Simulation summary

Hf2GeO6 (Immm, No. 71)
functional: SevenNet-0 (machine-learned potential)
minimum optical phonon frequency ω_min at the Γ point (imaginary modes negative): -232.7 cm⁻¹

Mn2Cl3Br3, sheet
functional: PET-OMat-S (machine-learned potential)
minimum optical phonon frequency ω_min at the Γ point (imaginary modes negative): -112.3 cm⁻¹

GeSe, isolated sheet, isotropic in-plane strain of +0.75%
functional: PBE
minimum optical phonon frequency ω_min at the Γ point (imaginary modes negative): 73.63 cm⁻¹

GeSi2O6 (C2, No. 5), +2% [100] uniaxial strain
functional: PBE
minimum optical phonon frequency ω_min at the Γ point (imaginary modes negative): 109.1 cm⁻¹

K4ZnP2 (R-3m, No. 166), lattice parameters set to K4CdP2 values
functional: PET-OMat-S (machine-learned potential)
minimum optical phonon frequency ω_min at the Γ point (imaginary modes negative): 53.51 cm⁻¹

Hf3ZrN4 (Cmmm, No. 65)
functional: PBEsol
minimum optical phonon frequency ω_min at the Γ point (imaginary modes negative): 119.0 cm⁻¹

hexagonal CdS, shear strain of +6.75% between the [11-20] and [0001] directions
functional: LDA
minimum optical phonon frequency ω_min at the Γ point (imaginary modes negative): 41.95 cm⁻¹

ScBN2 (P3m1, No. 156), lattice parameters set to AlBN2 values
functional: PBE
minimum optical phonon frequency ω_min at the Γ point (imaginary modes negative): 198.5 cm⁻¹
⟨ε∞⟩: 8.245

In3GaP4 (P-43m, No. 215)
functional: PBEsol
minimum optical phonon frequency ω_min at the Γ point (imaginary modes negative): 62.22 cm⁻¹

Ag3Zn (Pm-3m, No. 221)
functional: PET-OMat-S (machine-learned potential)
minimum optical phonon frequency ω_min at the Γ point (imaginary modes negative): 93.70 cm⁻¹

WTe2, isolated sheet
functional: CHGNet 0.3.0 (machine-learned potential)
minimum optical phonon frequency ω_min at the Γ point (imaginary modes negative): 85.07 cm⁻¹

Zn6SSe5 (P3m1)
functional: PET-OMat-S (machine-learned potential)
minimum optical phonon frequency ω_min at the Γ point (imaginary modes negative): 32.77 cm⁻¹

half-Heusler MgNiBi, at 3 GPa
functional: r2SCAN
minimum optical phonon frequency ω_min at the Γ point (imaginary modes negative): 166.5 cm⁻¹

SnGe (I-4m2, No. 119)
functional: LDA
minimum optical phonon frequency ω_min at the Γ point (imaginary modes negative): 62.36 cm⁻¹

WS2 (P6_3/mmc, No. 194), (0001) plane strained biaxially by -1.5%
functional: PBE+D3(BJ)
minimum optical phonon frequency ω_min at the Γ point (imaginary modes negative): 30.70 cm⁻¹
⟨ε∞⟩: 11.53
direction-averaged n(0): 3.395
birefringence (ne − no): -1.104
lab value: WS2 (P63/mmc): size of the birefringence 1.31 (roughly, optically negative, for light of 1,550 nm, by spectroscopic ellipsometry, on exfoliated multilayer flakes); unstrained WS2 (3R, R3m): electronic permittivity 6.8 (along c, from reflectance at 0.83 um, at liquid-nitrogen temperature); unstrained WS2 (P63/mmc): refractive index 3.75 (at 1550 nm, in the basal plane, spectroscopic ellipsometry)

SnCdSSe (R3m, No. 160), lattice parameters set to SnGeSSe values
functional: PBEsol
minimum optical phonon frequency ω_min at the Γ point (imaginary modes negative): 75.91 cm⁻¹

Ge2Ga2S5 (P-3m1)
functional: LDA
minimum optical phonon frequency ω_min at the Γ point (imaginary modes negative): -45.44 cm⁻¹

V2O5 (C2/m, No. 12), lattice parameters set to Ta2O5 values
functional: PBE
minimum optical phonon frequency ω_min at the Γ point (imaginary modes negative): -134.6 cm⁻¹

Ti4VCN4 (R3m, No. 160)
functional: GFN1-xTB (tight binding)
minimum optical phonon frequency ω_min at the Γ point (imaginary modes negative): 101.4 cm⁻¹

GdAlO3 (P3m1, No. 156)
functional: SevenNet-0+D3(BJ) (machine-learned potential)
minimum optical phonon frequency ω_min at the Γ point (imaginary modes negative): 131.0 cm⁻¹

BaMg4 (I4/mmm, No. 139)
functional: PBEsol
minimum optical phonon frequency ω_min at the Γ point (imaginary modes negative): 82.54 cm⁻¹

Cd5SSe4 (R3m, No. 160)
functional: LDA
minimum optical phonon frequency ω_min at the Γ point (imaginary modes negative): 24.74 cm⁻¹

NaInS2 (Pna21)
functional: r2SCAN
minimum optical phonon frequency ω_min at the Γ point (imaginary modes negative): 51.13 cm⁻¹
⟨ε∞⟩: 4.123
direction-averaged n(0): 2.031

In2SbI (P6_3mc, No. 186), (0001) plane strained biaxially by -1%
functional: PBE+D3(BJ)
minimum optical phonon frequency ω_min at the Γ point (imaginary modes negative): 14.38 cm⁻¹

CoSnF6 (Fm-3m, No. 225)
functional: PET-OMat-S (machine-learned potential)
minimum optical phonon frequency ω_min at the Γ point (imaginary modes negative): -55.57 cm⁻¹

Li2CdPb (Fm-3m, No. 225), lattice parameters set to Li2MgPb values
functional: MACE-MPA-0 (machine-learned potential)
minimum optical phonon frequency ω_min at the Γ point (imaginary modes negative): 64.64 cm⁻¹

Mg6WTeO12 (R-3, No. 148)
functional: PBEsol
minimum optical phonon frequency ω_min at the Γ point (imaginary modes negative): 110.3 cm⁻¹
⟨ε∞⟩: 3.727
direction-averaged n(0): 1.931
birefringence (ne − no): -0.048

Zn2AsBr (P3m1, No. 156)
functional: PET-OMat-S (machine-learned potential)
minimum optical phonon frequency ω_min at the Γ point (imaginary modes negative): 41.17 cm⁻¹

Cs2NaBr3 (P-3m1, No. 164), lattice parameters set to Cs2NaCl3 values
functional: PET-MAD-S 1.6 (machine-learned potential)
minimum optical phonon frequency ω_min at the Γ point (imaginary modes negative): 53.72 cm⁻¹

YSeH (P-6m2, No. 187), (0001) plane strained biaxially by +0.5%
functional: PBE
minimum optical phonon frequency ω_min at the Γ point (imaginary modes negative): 177.6 cm⁻¹
⟨ε∞⟩: 8.775
direction-averaged n(0): 2.962

Mg2ZnO3 (I4/mmm, No. 139), -1.6% [100] uniaxial strain
functional: PBEsol
minimum optical phonon frequency ω_min at the Γ point (imaginary modes negative): 160.9 cm⁻¹

1T-PtSe2 (P-3m1)
functional: rev-vdW-DF2
minimum optical phonon frequency ω_min at the Γ point (imaginary modes negative): 158.0 cm⁻¹